formula & space group & case & theory & remark & result & measured \\
\hline
Nd2O2I & I4/mmm, tetragonal & - & r²SCAN & 4f moments left out & maximum local moment m$_{max}$ 0.09 Bohr magnetons & - \\
orthorhombic FNa & Cmcm & - & HSE & - & calculated direct band gap 8.18 eV & FNa (NaCl structure, Fm-3m): band gap = 11.6 eV \\
rhombohedral C$_{2}$F$_{2}$Lu$_{3}$Tb & R3m & - & r²SCAN & - & volume 16.9 Å³/atom & - \\
monoclinic MoO$_{5}$Pb$_{2}$ & C2/m & compare: mixture & LDA & - & DFT-LDA atomic volume 16.27 Å³/atom; E$_{form}$ calculated within the LDA -1.848 eV per atom & volume = 16.98 Å³/atom (diffraction), formation enthalpy = -1274 kJ/mol (298.15 K, solution calorimetry) \\